Simulation summary

crystal & symmetry & system & functional & remark & result & measured \\
\hline
HfPtS$_2$Se$_2$ & Pm & +6.75% shear strain between [010] and [100] & r²SCAN+rVV10 & - & calculated band gap E$_g$ 0.7 eV & - \\
CuCrO2 & C2/m & - & r²SCAN & - & maximum site-projected spin moment 2.841 Bohr magnetons & CuCrO2 (R-3m): ordered moment 2.8 μB (for Cr, give or take 0.2, the largest moment of an elliptical helix, at 5 K, by neutron diffraction, on a single crystal) \\
Heusler TiFe$_2$Sn & Fm$\bar{3}$m & -1.5% biaxial strain in the (001) plane, other dimensions held & GGA-PBE & doubtful & D(E) averaged from about 0.2 eV below to about 0.2 eV above E$_F$ 0.105 states/eV per atom & - \\
ScY$_2$AlO$_6$ & R3 & - & SevenNet-l3i5 (machine-learned potential) & - & C44 70.46 GPa; Poisson's ratio (Voigt–Reuss–Hill average) 0.319; polycrystalline P-wave velocity 7.341 km s⁻¹; aggregate shear-wave velocity V$_S$ 3.783 km s⁻¹; Debye temperature Θ$_D$ from the average sound velocity 544.4 K & - \\
Ag6AsPO8 & P23 & at 12 GPa & MACE-MPA-0 (machine-learned potential) & - & mean atomic volume 13 Å^3/atom & - \\
Fe$_4$PbSi$_3$ & R3 & - & DFT-LDA & - & mean atomic volume 12 Å^3/atom & - \\
SrNi$_2$Ag$_6$In$_3$ & P6/mmm & - & GGA-PBE & - & maximum site-projected spin moment 0.000 Bohr magnetons & - \\
BiTeCl & P6$_3$mc & +1.5% biaxial strain in the (0001) plane & PET-OMat-S+D3(BJ) (machine-learned potential) & - & mean atomic volume 33 Å^3/atom & - \\